{"formula": "cubic perovskite cesium lead chloride", "case": "[110] axis strained by +3%, remaining dimensions unchanged", "xc": "LDA", "E(ε) − E(0) [meV atom⁻¹]": 4.006, "uniaxial stress (tension positive) [GPa]": 1.250}
{"formula": "Ni2Fe", "sg": "P2/m", "case": "+1.8% shear strain between [010] and [001]", "xc": "optPBE-vdW", "D(E) averaged from about 0.2 eV below to about 0.2 eV above EF [states/eV per atom]": 0.912, "spin polarisation in the vicinity of the Fermi level [%]": -62.47, "maximum local spin moment [μB]": 2.571}
{"formula": "Ag3Cl5", "sg": "C2/m", "case": "+1% uniaxial strain along [010]", "xc": "r2SCAN", "mean atomic volume [Å³ per atom]": 24.4}
{"formula": "B2 TiAu", "case": "at p = 7.5 GPa", "xc": "AM05", "remark": "doubtful", "total magnetic moment per atom [Bohr magnetons per atom]": 0.00}
{"formula": "L12 TiPd3", "sg": "Pm-3m", "experiment": "TiPd3 (P63/mmc): formation enthalpy -0.674 eV per atom", "xc": "rVV10", "E_form [eV/atom]": -0.61}
{"formula": "Cs2Cu2ZrTe4", "sg": "P1", "xc": "r2SCAN", "density [g/cm^3]": 5.106, "average nearest-neighbor distance [Å]": 2.880, "a [Å]": 8.256, "lattice parameter b [Å]": 8.859, "unit-cell parameter c [Å]": 9.691}
{"formula": "Sr3Al", "sg": "P4/mmm", "xc": "r2SCAN+D3(BJ)", "D(E) averaged from about 0.2 eV below to about 0.2 eV above EF [states/eV per atom]": 0.878, "average Fermi velocity [10⁵ m/s]": 3.786}
{"formula": "Y12AlSn3", "sg": "P4/mmm", "case": "shear strain of +3.38% between the [110] and [001] directions", "xc": "HSE06", "D(E) averaged from about 0.4 eV below to about 0.4 eV above EF [states/eV per atom]": 1.052}
{"formula": "ordered Mg0.5Zn0.5O", "sg": "I-42d", "case": "(001) in-plane biaxial strain of +0.75%", "xc": "MACE-MPA-0 (machine-learned potential)", "mean atomic volume [Å³ per atom]": 12.3}
{"formula": "SnO2", "sg": "Fd-3m", "case": "+4.5% shear strain between [110] and [001]", "experiment": "unstrained SnO2 (P42/mnm): electron mass 0.3 m_e (density-of-states)", "xc": "r2SCAN", "electron band mass [m₀]": 0.34}
{"formula": "scheelite-type strontium molybdate", "sg": "I41/a", "experiment": "density 4.662 g/cm³ (298 K), a = 5.38, c = 11.98 Å (H0_4 type)", "xc": "r2SCAN+rVV10", "density [g/cm^3]": 4.768, "average nearest-neighbor distance [Å]": 1.905, "a [Å]": 5.385, "unit-cell parameter c [Å]": 11.89, "average distance from the Sr site to its 4 nearest neighbors [Å]": 2.563}
{"formula": "InGaSeTe", "sg": "R3m", "xc": "r2SCAN+D3(BJ)", "reciprocal of the direction-averaged inverse hole effective mass [m₀]": 0.185, "Voigt–Reuss–Hill shear modulus [GPa]": 15.41, "Hill-averaged Young's modulus [GPa]": 38.54, "c11 [GPa]": 73.04, "c12 [GPa]": 20.43}
{"formula": "WRhPd6", "sg": "P4/mmm", "xc": "r2SCAN", "θD from the mean sound velocity [K]": 358.0}
{"formula": "V7Ru", "sg": "I4/mmm", "case": "-4.5% uniaxial strain along [001]", "xc": "r2SCAN", "a [Å]": 4.273, "unit-cell parameter c [Å]": 11.36, "density [g/cm^3]": 7.327, "average nearest-neighbor distance [Å]": 2.539, "smallest first-neighbour distance of vanadium [Å]": 2.529, "maximum first-shell bond length around vanadium [Å]": 3.024}
{"formula": "AgCu2S2O10", "sg": "C2/m", "case": "at p = 7.5 GPa", "xc": "N12", "remark": "doubtful: a label or description may not fit the structure that was computed", "mean atomic volume [Å³ per atom]": 10.6}
{"formula": "Be2Si2PAs3", "sg": "C2", "xc": "SevenNet-l3i5 (machine-learned potential)", "Voigt–Reuss–Hill shear modulus [GPa]": 45.18, "Hill-averaged Young's modulus [GPa]": 115.9, "ν (Hill average)": 0.283, "aggregate compressional wave velocity VP [km/s]": 6.388, "polycrystalline transverse sound velocity [km/s]": 3.515, "θD from the mean sound velocity [K]": 439.2}
{"formula": "Si5GeC4", "sg": "Imm2", "xc": "r2SCAN", "mean atomic volume [Å³ per atom]": 11.9}
{"formula": "ordered Cd0.25Mg0.75O", "sg": "Pmm2", "xc": "LDA", "electron band mass [m₀]": 0.30}
{"formula": "HgGeTe", "sg": "Pmn21", "case": "constrained to the HgGeSe lattice", "xc": "PBEsol", "remark": "doubtful", "D(E) averaged from about 0.2 eV below to about 0.2 eV above EF [states/eV per atom]": 0.410}
{"formula": "aluminum chloride", "sg": "R-3", "xc": "SOGGA", "theoretical band-gap energy [eV]": 5.27}
{"formula": "Hf2CrMn3", "sg": "R-3m", "case": "(10-10) in-plane biaxial strain of +1.2%", "xc": "PET-OMat-S (machine-learned potential)", "E(ε) − E(0) [meV atom⁻¹]": 3.125, "mean in-plane stress σ∥ (positive = tensile) [GPa]": 2.889}
{"formula": "HfTaZr", "sg": "P3m1", "xc": "r2SCAN", "remark": "doubtful", "D(E) averaged from about 0.2 eV below to about 0.2 eV above EF [states/eV per atom]": 1.036, "average Fermi velocity [10⁵ m/s]": 3.246}
{"formula": "Sn6Ge5Si5", "sg": "P3m1", "case": "-1% biaxial strain in the (0001) plane", "xc": "GFN1-xTB (tight binding)", "mean atomic volume [Å³ per atom]": 26.0}
{"formula": "NbMoC2", "sg": "P-62m", "xc": "OFR2", "remark": "doubtful: it includes the strain energy of another functional's geometry", "E_form [eV/atom]": -0.27}